Simulation summary

calcium iodide [P63mc] (same cell size and shape as CdI2) was studied in PBE+D3(BJ) (remark: without LO-TO splitting), where its highest zone-center phonon equals 252 cm-1.

Cu2GaAlO4 [P2/m] was studied in PBE, where its mean distance from the Ga site to its 6 nearest neighbours equals 2.008 Å.

ilmenite-type calcium tin oxide was studied in PET-OMat-S (machine-learned potential), where its volume equals 13.9 Å³/atom. Experimentally, it has a volume of 13.29 Å³/atom (diffraction).

Within vdW-DF-C09, lithium bismuthide [P63/mmc] is found to have a lowest optical phonon at the zone centre (negative if imaginary) of 37.89 cm⁻¹.

Within LDA, Al3AsSb2 [I-4m2] is found to have a volume of 26.6 Å³/atom.

Within MACE-MPA-0+D3(BJ) (machine-learned potential), a sheet of SnO2 is found to have a mean in-plane Young's modulus of the sheet of 111.9 N/m.

Within vdW-DF-cx, chromium disilicide [P6422] (at a pressure of 3 GPa) is found to have a calculated smallest direct gap of 0.535 eV. Experiment gives CrSi2 (P6222) at ambient pressure a smallest direct gap of 0.67 eV (optical absorption).

CoAuAg6In4 intermetallic [Cm] was studied in LDA, where its magnetic moment equals 0.08 μB/atom.

Ba3Au2 intermetallic [R-3] (biaxial ε_∥ = -1%, (0001) plane) was studied in r2SCAN+SOC, where its calculated band gap equals 0.00 eV.

MgZn2Te3 (magnesium zinc telluride) [P3m1] was studied in PBE0, where its calculated band gap equals 2.79 eV.

AlBN2 [P3m1] (at a pressure of 5 GPa) was studied in PBE (remark: without LO-TO splitting), where its highest zone-center phonon equals 1144 cm-1.

SnPtS4 (tin platinum sulfide) [P2/m] was studied in PBEsol, where its hole mass (harmonic mean over directions) equals 0.446 m_e.